Calculated properties

When δ-yttrium sulfide is calculated with RPBE, the volume is 25 Å³/atom. When it is measured, the volume is 23.57 Å³/atom (293 K, diffraction).
We ran DFT (LDA) on Sr₂CdGe₂OS₆ (P4̄2₁m) and found that its volume is 23 Å³/atom.
When hcp zinc (P6₃/mmc) is calculated with OFR2, the volume is 14 Å³/atom. Experiment gives it a volume of 15.21 Å³/atom (diffraction).
We ran r2SCANh on inverse Heusler Fe2CoSi (F-43m) and found that its volume is 11 Å³/atom.
When NaCl-type calcium selenide is calculated with MS2, the volume is 26 Å³/atom.
When rock-salt LaP (Fm-3m) is calculated with r2SCAN0, the volume is 28 Å³/atom. Measurements on it find a volume of 27.18 Å³/atom (diffraction).
When sulvanite copper niobium sulfide is calculated with DFT-r2SCAN, the volume is 21 Å³/atom. Experiment gives Cu3NbS4 (P-43m) a volume of 20.80 Å³/atom (294 K, diffraction).
We ran DFT-PBEsol on HgIn2Se4 (I-4) and found that its volume is 28 Å³/atom. Measurements on HgIn2Se4 (I-4) find a volume of 28.00 Å³/atom (diffraction).